Simulation summary

Compound; Symmetry; System; Functional; Result; expt.
TaNb₃₈O₄₀; P1; (11̄0) surface; r2SCAN; surface energy γ 2.15 J/m2; -
CsPaO₃; Pm3̄m; (100) surface; r²SCAN+rVV10; surface energy γ 0.90 J/m2; -
Co₃₂Si₁₅B; Cm; -; r2SCAN; formation energy -0.29 eV atom⁻¹; -
SiBrCl; Cmcm; (120) surface; r²SCAN+rVV10; ionization potential 6.00 eV; -
Y₅Ga₄; Pnma; -; r2SCAN; average formation energy E_f for a vacancy set 1.60 eV; -
Nd₂MgGe₂; P4/mbm; face: (0 0 1); r2SCAN; "mean surface energy of the equilibrium morphology 1.16 J/m2; relative area of the most exposed facet family in the Wulff construction 41 %; flatness of the equilibrium crystal habit 1; elongation of the equilibrium crystal habit 1.13; equilibrium crystal shape (ECS) sphericity Ψ 0.95; formation energy of a 5 nm nanoparticle -0.638 eV atom⁻¹"; -
alpha-PbO2-type tin dioxide; Pbcn; -; HSE06; "theoretical smallest direct gap 3.22 eV; mass density 7.07 g cm⁻³; E_hull (compound itself excluded from the hull) 19 meV atom⁻¹"; "SnO2 (Pbcn): band gap 3.74 eV (film, optical transmission); SnO2 (cassiterite, P42/mnm): density 6.9 g/cm³ (specific gravity)"
ScPaHf₂₃Si₇O₆₄; P1; non-spin-polarized; r2SCAN; volume 10.7 A^3/atom; -
Sr₅In; Cmcm; (010) surface; RPBE; RPBE-calculated nitrogen adsorption energy ΔE_N* -0.62 eV; -
HfTi₂O₆; Fddd; compare: mixture; PBEsol against the same mixture relaxed again; PBEsol energy relative to the mixture of competing phases 28 meV atom⁻¹; -
RbGaSi₂S₆; P1; P at the S position (P(S)); r²SCAN, against HSE06's band edges; "donor level below the CBM 3.09 eV; acceptor level above the VBM 1.98 eV; ionisation energy of the defect's deepest level with respect to the closer band edge 1.98 eV; classical capture barrier height in the configuration coordinate diagram 1.71 eV"; -
K2Pd6Si; Fm-3m; -; r2SCAN; "mass density 7.52 g cm⁻³; E_hull (compound itself excluded from the hull) 128 meV atom⁻¹; cohesion energy 3.61 eV atom⁻¹; total density of states (TDOS) at EF 0.31 per eV per atom"; -
ZrPbB; R3̄m; -; PBEsol; magnetic moment 0.00 μB per atom; -
Sc₂HfN₃; I4/mmm; -; r2SCAN; K0 238 GPa; -
LaNiSnH₂; P6₃/mmc; -; r2SCAN; volume 14.8 A^3/atom; -
Pd₄Al₃Ge; R3; -; r2SCAN; "mass density 8.25 g cm⁻³; E_hull (compound itself excluded from the hull) 24 meV atom⁻¹; cohesion energy 4.66 eV atom⁻¹; total density of states (TDOS) at EF 0.20 per eV per atom"; -
Fe₃Ir₂; C2/m; (112̄) surface; RPBE; "RPBE-calculated oxygen adsorption energy ΔE_O* -0.10 eV; RPBE adsorption energy of CO -1.96 eV; relative adsorption energy Ead(O) − Ead(CO) at the RPBE level 1.86 eV"; -
MgSnO₂(OH)₂; P2₁/c; -; r²SCAN+rVV10; "electron DOS mass 0.35 m₀; valence-band DOS effective mass 7.33 m₀; minimum CB to CB+1 separation ΔE_min around the CBM 1.90 eV; lightest principal electron mass 0.31 m₀; maximum directional electron effective mass 0.39 m₀; energy separation between the CBM and the opposite-spin conduction band edge 0.00 eV"; -
Ba₃₁Se₃₂; Amm2; -; r²SCAN+rVV10; "modulus of rigidity (G) 21 GPa; E-modulus 53 GPa"; -
CdZnSi₂N₄; Pc; -; HSE06; volume 11.1 A^3/atom; -
Ba₂SrTi₂O₇; I4/mmm; (001) surface; HSE06, with the vacuum from r²SCAN; "IP (HSE06, most stable facet) 3.95 eV; HSE06 electron affinity 0.50 eV"; -
manganese uranate; Cmmm; -; r2SCAN; volume 12.9 A^3/atom; MnUO4 (Imma): volume 13.06 Å³/atom (diffraction)
Cs2Pd3Se4; Fmmm; -; r2SCAN; volume 29.6 A^3/atom; -
YbPtInGa; Pnma; -; r2SCAN; K0 90 GPa; -